{"compound": "tetragonal TaAu6Sb", "space_group": "P4/mmm, No. 123", "system": "on the lattice of TaPd6Sb", "method": "TM", "DOS within ~0.2 eV of E_F [states/eV per atom]": 0.624}
{"compound": "tetragonal Sr2IrPtSi2", "space_group": "P-4m2, No. 115", "system": "+5.4% shear strain between [100] and [001]", "method": "mBEEF", "DOS within ~0.2 eV of E_F [states/eV per atom]": 0.274, "strain energy E_s [meV atom⁻¹]": 4.002, "shear stress [GPa]": 0.931}
{"compound": "orthorhombic Mg2La3Sn", "space_group": "Cmmm, No. 65", "method": "SCAN", "DOS within ~0.2 eV of E_F [states/eV per atom]": 0.927}
{"compound": "tetragonal Mg2LaSi2", "space_group": "P4/mmm, No. 123", "method": "HSE12s", "DOS within ~0.2 eV of E_F [states/eV per atom]": 0.257}
{"compound": "hexagonal Mn6Bi2P", "space_group": "P-62m, No. 189", "system": "no spin", "method": "r2SCAN-L", "DOS within ~0.2 eV of E_F [states/eV per atom]": 2.368}
{"compound": "cubic MnCo7", "space_group": "Fm-3m, No. 225", "system": "+1% biaxial strain in the (110) plane", "method": "DFT (LDA)", "DOS within ~0.2 eV of E_F [states/eV per atom]": 1.646, "spin polarization near the Fermi level [%]": -9.81, "largest single-site spin moment (m_max) [μB]": 1.606}
{"compound": "monoclinic ZnHfNbC", "space_group": "P2/m, No. 10", "system": "on the lattice of MgHfNbC", "method": "r2SCAN+SOC", "DOS within ~0.2 eV of E_F [states/eV per atom]": 0.529}
{"compound": "CsCl-type indium(II) telluride", "system": "at 1.5 GPa", "method": "SCAN", "DOS within ~0.2 eV of E_F [states/eV per atom]": 0.602, "average v_F [10⁵ m/s]": 7.860}
{"compound": "Ti2Pd3NiGe3", "space_group": "Amm2", "method": "optB88-vdW", "DOS within ~0.2 eV of E_F [states/eV per atom]": 0.942}
{"compound": "Fe2Co3Pt", "space_group": "P-3m1", "method": "WC", "DOS within ~0.2 eV of E_F [states/eV per atom]": 0.929, "spin polarization near the Fermi level [%]": -37.37, "largest single-site spin moment (m_max) [μB]": 2.617}
{"compound": "In2CdTe2", "space_group": "P21/m", "method": "OFR2", "DOS within ~0.2 eV of E_F [states/eV per atom]": 0.354}
{"compound": "monoclinic cobalt digermanide (CoGe2)", "space_group": "C2/m, No. 12", "method": "SG4", "DOS within ~0.2 eV of E_F [states/eV per atom]": 0.454}
{"compound": "Ta2MoSe4Te2", "space_group": "P3m1", "system": "+4.5% biaxial strain in the (0001) plane, other dimensions held", "method": "r2SCAN+rVV10", "DOS within ~0.2 eV of E_F [states/eV per atom]": 0.708, "strain energy E_s [meV atom⁻¹]": 54.29, "⟨σ_∥⟩ (tension positive) [GPa]": 7.262}
{"compound": "Hf2GaC", "space_group": "R3m", "system": "at 4 GPa", "method": "WC", "remark": "doubtful: the average over energy may be far from the value at the Fermi level itself, and can even change the other way", "DOS within ~0.2 eV of E_F [states/eV per atom]": 0.279}
{"compound": "tetragonal CoRuNi4Zn2C2", "space_group": "I4/mmm, No. 139", "method": "SCAN", "DOS within ~0.2 eV of E_F [states/eV per atom]": 0.513}
{"compound": "ZrTi3Ge2", "space_group": "Fmm2", "system": "+2.4% uniaxial strain along [100]", "method": "MS-PBEl", "DOS within ~0.2 eV of E_F [states/eV per atom]": 0.612}
{"compound": "TiW2TaC4", "space_group": "P2/m", "method": "DFT (LDA)", "DOS within ~0.2 eV of E_F [states/eV per atom]": 0.362}
{"compound": "orthorhombic SrPd2In", "space_group": "Pmma, No. 51", "system": "+1% biaxial strain in the (001) plane", "method": "DFT-PBEsol", "DOS within ~0.2 eV of E_F [states/eV per atom]": 0.414, "strain energy E_s [meV atom⁻¹]": 1.835, "⟨σ_∥⟩ (tension positive) [GPa]": 1.328}
{"compound": "monoclinic NbPt2S4Te2", "space_group": "C2/m, No. 12", "system": "on the lattice of VPt2S4Te2", "method": "DFT (LDA)", "DOS within ~0.2 eV of E_F [states/eV per atom]": 0.562}
{"compound": "rhombohedral TiPt2Al4", "space_group": "R-3m, No. 166", "system": "+1.5% biaxial strain in the (11-20) plane", "method": "DFT-r2SCAN", "DOS within ~0.2 eV of E_F [states/eV per atom]": 0.444, "spin polarization near the Fermi level [%]": 56.02, "largest single-site spin moment (m_max) [μB]": 0.742, "strain energy E_s [meV atom⁻¹]": 4.672, "⟨σ_∥⟩ (tension positive) [GPa]": 3.503}
{"compound": "Nb5Ni", "space_group": "Cmmm", "system": "+2% uniaxial strain along [001], other dimensions held", "method": "DFT-r2SCAN", "DOS within ~0.2 eV of E_F [states/eV per atom]": 0.989, "strain energy E_s [meV atom⁻¹]": 4.977, "stress along the uniaxial loading direction (positive for tension) [GPa]": 5.120}
{"compound": "cubic LaFeO3", "space_group": "Pm-3m", "method": "DFT-PBEsol", "DOS within ~0.2 eV of E_F [states/eV per atom]": 0.481, "spin polarization near the Fermi level [%]": -62.68, "largest single-site spin moment (m_max) [μB]": 2.247, "lab value": "LaFeO3 (Pnma): ordered moment = 4 μB (for Fe, 290 K, neutron powder diffraction)"}
{"compound": "hexagonal YAgSn", "space_group": "P63mc, No. 186", "system": "+3.6% biaxial strain in the (0001) plane", "method": "rSCAN", "DOS within ~0.2 eV of E_F [states/eV per atom]": 0.158}
{"compound": "NbMoAl6", "space_group": "P4/mmm", "system": "-3% uniaxial strain along [001]", "method": "DFT-r2SCAN", "DOS within ~0.2 eV of E_F [states/eV per atom]": 0.439, "strain energy E_s [meV atom⁻¹]": 10.71, "stress along the uniaxial loading direction (positive for tension) [GPa]": -7.688}
{"compound": "orthorhombic ScLiAlSn", "space_group": "Pmmm, No. 47", "system": "on the lattice of ScAgAlSn", "method": "DFT-HSE06", "DOS within ~0.2 eV of E_F [states/eV per atom]": 0.236, "average v_F [10⁵ m/s]": 8.066, "VRH shear modulus G [GPa]": 49.22, "polycrystalline Young's modulus (Hill) [GPa]": 115.3, "Poisson's ratio (Hill)": 0.172, "longitudinal sound velocity v_l (polycrystalline) [km s⁻¹]": 5.439}
{"compound": "FePt2Ga", "space_group": "I4/mmm", "method": "PBEsol+SOC", "DOS within ~0.2 eV of E_F [states/eV per atom]": 0.854, "largest single-site spin moment (m_max) [μB]": 2.876, "maximum absolute local orbital moment [μB]": 0.039}
{"compound": "rhombohedral NiCuO6", "space_group": "R-3, No. 148", "system": "on the lattice of NiCuF6", "method": "DFT (LDA)", "DOS within ~0.2 eV of E_F [states/eV per atom]": 1.264}
{"compound": "orthorhombic Fe5Sn", "space_group": "Cmmm, No. 65", "method": "MVS", "DOS within ~0.2 eV of E_F [states/eV per atom]": 0.700, "spin polarization near the Fermi level [%]": -59.80, "largest single-site spin moment (m_max) [μB]": 2.871}
{"compound": "TiCo3Ni2", "space_group": "Amm2", "system": "on the lattice of FeCo3Ni2", "method": "DFT-HSE06", "DOS within ~0.2 eV of E_F [states/eV per atom]": 0.359, "spin polarization near the Fermi level [%]": -9.60, "largest single-site spin moment (m_max) [μB]": 1.956}
{"compound": "trigonal Nb4Mo3Ni2", "space_group": "P-3m1, No. 164", "method": "DFT-r2SCAN", "DOS within ~0.2 eV of E_F [states/eV per atom]": 1.057}
{"compound": "rhombohedral Al3S2", "space_group": "R-3m, No. 166", "method": "DFT-PBEsol", "DOS within ~0.2 eV of E_F [states/eV per atom]": 0.381}
{"compound": "rhombohedral Al5SeP4", "space_group": "R-3m, No. 166", "method": "DFT-PBEsol", "DOS within ~0.2 eV of E_F [states/eV per atom]": 0.158}